Calculated properties

1T-NbTe2 in P-3m1 (-2.4% uniaxial strain along [11-20]) was studied in TASK, where its N(E) within ~0.2 eV of EF equals 0.581 states/eV per atom and its mean Fermi speed equals 4.923 10⁵ m/s.
MgHfRh4Zn2 in #123 was studied in MS-PBEl (remark: doubtful: it includes the strain energy of another functional's geometry), where its formation energy per atom equals -0.68 eV atom⁻¹.
BaMg2LaCo in P4/mmm was studied in DFT-r2SCAN, where its formation energy per atom equals 0.00 eV atom⁻¹.
Within PET-OMat-S+D3(BJ) (machine-learned potential), C6H14N4O4S2 in #2 (at a pressure of 2 GPa) is found to have an average volume per atom of 8.8 A^3/atom. In the lab, C6H14N4O4S2 (P-1) at ambient pressure shows a volume of 10.37 Å³/atom (100 K, diffraction).
Within DFT-HSE06, NbPdSi in Pnma (-1% uniaxial strain along [100]) is found to have a computed bandgap energy of 0.00 eV.
LaNiGeN in #129 was studied in PBEsol+DMFT, where its largest persistent d-electron local moment in the paramagnet equals 0.083 Bohr magnetons, its instantaneous d-shell moment (maximum over sites) equals 0.989 Bohr magnetons and its mass enhancement factor equals 1.208.
Within WC, Pt4Al5Ge in #65 (fixed Ru4Al5Ge cell) is found to have a N(E) within ~0.2 eV of EF of 0.248 states/eV per atom.
Mg2Lu2O5 in #194 was studied in MACE-MPA-0 (machine-learned potential), where its bulk elastic modulus equals 123 GPa.
NiAuAgSn2 in P3m1 was studied in PET-OMat-S (machine-learned potential), where its average volume per atom equals 19.9 A^3/atom.
TaNb2Si6 in #24 (I212121 ordered phase, 67% dissimilar pairs) was studied in DFT-PBEsol, where its computed bandgap energy equals 0.00 eV.
Y3Ga2SiGe in #8 was studied in r²SCAN+SOC, where its N(E) within ~0.2 eV of EF equals 0.489 states/eV per atom.
Sn7Ge4Si in P3m1 was studied in DFT-r2SCAN, where its average volume per atom equals 29.7 A^3/atom.